First-principles data

Formula & Space group & System & Functional & Remark & Result & observed \\
\hline
Ga3CuBa & I4mm & cell parameters taken from BaCuSn3 & r2SCAN & - & mean NN distance 2.928 Å; mean distance between the Ga site and its first-shell neighbors 2.734 Å & - \\
Cd4SSe3 & Pmmm & - & r2SCAN & without LO-TO splitting & ω_max(Γ) 210 cm^-1 & - \\
NiGa2S4 (nickel gallium sulfide) & C2/m & uniaxial strain ε = -4.5% along [010] & PBEsol+DMFT & - & calculated energy band gap 1.22 eV & unstrained NiGa2S4 (trigonal layered, P-3m1): optical gap = 1.5 eV (single crystal, reflectance with Kramers-Kronig analysis) \\
Rb6Fr2Te3Se & Fmm2 & - & PBEsol & - & CBM effective mass 0.29 m_e & - \\
Pt2RhSc & P4/mmm & uniaxial strain ε = +2% along [100] & PBEsol & without LO-TO splitting & ω_max(Γ) 245 cm^-1 & - \\
AuNbZr2 & P4/mmm & - & TM & - & D(E) averaged from about 0.2 eV below to about 0.2 eV above EF 1.032 states/eV per atom & - \\
NaPVO4 & I-4 & cell parameters taken from NaBVO4 & r2SCAN+D3(BJ) & - & maximum spin magnetic moment on a single atom 2.222 μB & - \\
CuF3 & C2/m & - & LDA+U & - & net spin moment 0.50 μB/atom & - \\
CuLaBaO4 & I4mm & - & r2SCAN & - & average volume per atom 14.0 Å3/atom & - \\
Ga3AgAs2S2 & P-4m2 & - & r2SCAN & - & heat of formation -0.52 eV/atom & - \\
AuPd3Ca2 & R-3m & - & LDA & - & heat of formation -0.75 eV/atom & - \\
CuTl2PSe2 & I-4m2 & - & vdW-DF2 & - & D(E) averaged from about 0.2 eV below to about 0.2 eV above EF 0.258 states/eV per atom & - \\
Ga2Ru2YC & P4/mmm & - & r2SCAN+SOC & - & average volume per atom 15.2 Å3/atom & - \\
Ta2RhCu & P4/mmm & - & PET-OMat-S (machine-learned potential) & - & bulk modulus B0 190 GPa & - \\
Cs2SCl6 & Fm-3m & - & WC & - & average volume per atom 29.4 Å3/atom & - \\
Sr2F2ClBr & P4mm & - & PBEsol & - & Hill-averaged shear modulus GH 23.73 GPa; modulus of elasticity (Hill average) 61.13 GPa; second-order elastic constant C11 88.53 GPa; second-order elastic constant C12 28.11 GPa; second-order elastic constant C13 37.95 GPa & - \\